Simulation summary

| Compound | Space group | System | Method | Remark | E_f [eV per atom] | experiment |
|---|---|---|---|---|---|---|
| Ag2ZnSiS4 | Pc | - | SCAN | doubtful: it includes the strain energy of another functional's geometry | -0.6 | - |
| Ni2Cu2InSb | P-6m2 | - | SOGGA | - | -0.1 | - |
| barium metaniobate | Pbcn | - | MACE-MPA-0 (machine-learned potential) | - | -2.9 | - |
| HfNi3Si4 | Pm | - | WC | doubtful: it includes the strain energy of another functional's geometry | -0.5 | - |
| RhCo3Ni | Imm2 | - | HSE06 | doubtful: it includes the strain energy of another functional's geometry | -0.1 | - |
| BaTi2AlO6 | Cm | - | MS-PBEl | doubtful: it includes the strain energy of another functional's geometry | -2.8 | - |
| Hf2Cu2GeSiAs2 | P-4m2 | - | r2SCAN+SOC | - | -0.6 | - |
| ZrNbMo2Si2 | Pmn21 | - | r2SCAN+SOC | - | -0.6 | - |
| Al4NbGa3 | I4/mmm | - | r²SCAN | - | 0.0 | - |
| Li2PbO3 | Cmc21 | - | r²SCAN | doubtful: it includes the strain energy of another functional's geometry | -1.5 | - |
| C12H8N2Se4 | P-1 | - | r2SCAN+D3(BJ) | - | 0.1 | - |
| Pb3GeO | Pm-3m | - | r²SCAN | - | -0.2 | - |
| HgCd7S6Se2 | P3m1 | - | PET-OMat-S (machine-learned potential) | - | -0.6 | - |
| Co3Ni3Sn2 | R3m | - | PBEsol | - | 0.0 | - |
| Ta4AlSn | I422 | - | PET-OMAD-S (machine-learned potential) | - | 0.0 | - |
| sodium tetrafluoroaurate(III) | P4/mmm | - | RPA@r2SCAN | - | -1.3 | - |
| C20H28F2O4 | P2_1/c | - | PBEsol+D3(BJ) | doubtful: it includes the strain energy of another functional's geometry | -0.3 | - |
| C5H7Br2N5 | Pnma | - | SevenNet-0+D3(BJ) (machine-learned potential) | - | -0.3 | - |
| In2Sb2STe5 | - | sheet | LDA | doubtful: it includes the strain energy of another functional's geometry | -0.2 | - |
| copper germanium sulphide | Cm | Cm-ordered | r²SCAN | - | -0.3 | Cu2GeS3 (Cc): formation enthalpy -213.7 kJ/mol (298 K, EMF with Cu4RbCl3I2 solid electrolyte) |
| SnGe4SeTe4 | I4/mmm | - | PBEsol | - | -0.1 | - |
| CaLa2TiO6 | R-3 | - | PBEsol | - | -3.4 | - |
| MgZn5Se6 | P3m1 | - | MACE-MPA-0 (machine-learned potential) | - | -0.8 | - |
| Ga3Al2As2Sb3 | I-4m2 | - | MACE-MPA-0 (machine-learned potential) | - | -0.2 | - |
| W2PdPtNi2 | P4mm | - | r²SCAN | - | 0.0 | - |
| C8H9BrN2O3 | P-1 | - | r2SCAN+D3(BJ) | - | -0.4 | - |
| TaMo | Pm-3m | - | PET-OMat-S (machine-learned potential) | - | -0.2 | - |
| In4N2PAs | Aem2 | - | PBEsol | - | 0.0 | - |
| Hg2GaAlCl4 | Cm | - | PET-OMat-S (machine-learned potential) | - | -1.1 | - |
| CrSn | P2_12_12_1 | - | r²SCAN | - | 0.2 | - |
| Zn4Hg2S5Se | P3m1 | - | r²SCAN | - | -0.7 | - |
| RbCrTe2O8 | P-3 | - | HSE06 | - | -1.3 | - |